Simulation summary

Formula & Symmetry & System & Functional & Remark & Maximum zone-center phonon frequency (no LO-TO splitting) [cm^-1] & expt. \\
\hline
hexagonal Mg$_{3}$N$_{2}$ (trimagnesium dinitride) & No. 194 & +3% biaxial strain in the (0001) plane & PBEsol & without LO-TO splitting & 699 & - \\
tetragonal CaCu$_{2}$Ti & No. 123 & - & PBEsol & without LO-TO splitting & 213 & - \\
cubic BiLaNi & No. 216 & - & PBEsol & without LO-TO splitting & 143 & - \\
monoclinic Ge$_{3}$NbPt$_{2}$ & No. 6 & - & PET-OMat-S (machine-learned potential) & without LO-TO splitting & 278 & - \\
triclinic Ga$_{3}$S$_{2}$SeTe$_{3}$Tl$_{3}$ & No. 1 & at 1 GPa & PET-OMAD-S+D3(BJ) (machine-learned potential) & without LO-TO splitting & 320 & - \\
cubic Xe (xenon) & No. 223 & - & HSE06+D3 & without LO-TO splitting & 44 & - \\
TaRuRhGa & F-43m & - & PBEsol & without LO-TO splitting & 190 & - \\
RhB & P63/mmc & - & HSE06 & without LO-TO splitting & 576 & - \\
tetragonal BaFMgN & No. 129 & - & PET-MAD-S 1.6+D3(BJ) (machine-learned potential) & without LO-TO splitting & 511 & - \\
LaCd2SnGe & I4mm & - & PET-OMat-S (machine-learned potential) & without LO-TO splitting & 177 & - \\
chalcopyrite zinc tin nitride & - & - & AM05 & without LO-TO splitting & 626 & - \\
orthorhombic C$_{4}$HfTa$_{3}$ & No. 47 & - & HSE06 & without LO-TO splitting & 702 & - \\
monoclinic Be$_{2}$Bi$_{3}$SbSi$_{2}$ & No. 5 & - & SevenNet-l3i5 (machine-learned potential) & without LO-TO splitting & 414 & - \\
Cu2HgGeSe2Te2 & Fmm2 & -1.6% biaxial strain in the (010) plane & PBEsol & without LO-TO splitting & 247 & - \\
magnesium metasilicate post-perovskite & - & +1% uniaxial strain along [010] & PBEsol & without LO-TO splitting & 805 & unstrained MgSiO3 (R-3): highest zone-centre phonon 802 cm⁻¹ (powder, 293 K, Raman spectroscopy) \\
Fr2BaSrF6 & Fm-3m & -1% biaxial strain in the (111) plane & HISS & without LO-TO splitting & 433 & - \\
tetragonal N$_{3}$V$_{2}$Zr & No. 123 & - & PET-OMat-S (machine-learned potential) & without LO-TO splitting & 643 & - \\
lithium niobite (LiNbO$_{2}$) & - & +2% biaxial strain in the (10-10) plane, other dimensions held & r2SCAN & without LO-TO splitting & 694 & - \\
tetragonal Bi$_{2}$CdSi & No. 122 & -2% uniaxial strain along [100] & PBEsol & without LO-TO splitting & 298 & - \\
Li3Ga & Fm-3m & -1.2% biaxial strain in the (110) plane & HSE06 & without LO-TO splitting & 400 & - \\
tetragonal AlP (aluminum monophosphide) & No. 136 & +3% biaxial strain in the (100) plane & r²SCAN+D3(BJ)-ATM & without LO-TO splitting & 446 & - \\
orthorhombic CoLaY & No. 71 & +1.6% uniaxial strain along [100], other dimensions held & PET-OMat-S (machine-learned potential) & without LO-TO splitting & 173 & - \\
tetragonal Nb$_{4}$Ta$_{3}$ & No. 139 & -0.75% biaxial strain in the (110) plane & PET-OMat-S (machine-learned potential) & without LO-TO splitting & 195 & - \\
rhombohedral CIN & No. 160 & - & HSE06+D3 & without LO-TO splitting & 2309 & highest zone-centre phonon 2172 cm⁻¹ (78 K, Raman) \\